Computed values

At the PBEsol level, IrCo5 (space group C2/m) (+0.5% uniaxial strain along [100]) shows a density of states within about 0.2 eV of the Fermi energy of 1.370 states/eV per atom, a spin polarisation of the electronic states near the Fermi level of -37.46 %, a maximum local spin moment of 1.756 μB, a strain energy per atom of 0.270 meV/atom and a σ<sub>uniaxial</sub> (tensile > 0) of 1.864 GPa. According to HSE06, ScGaN2 (space group R-3m) (on the lattice of ScInN2) has a calculated E<sub>g</sub>^dir of 2.647 eV. At the PBE+D3(BJ) level, 2H β-GaSe shows a calculated E<sub>g</sub>^dir of 0.844 eV. When it is measured, the smallest direct gap is 1.97 eV (powder, diffuse reflectance). At the PET-OMat-S (machine-learned potential) level, LiAgSnSb<sub>2</sub> (space group No. 115) shows an average volume per atom of 28.4 Å3/atom.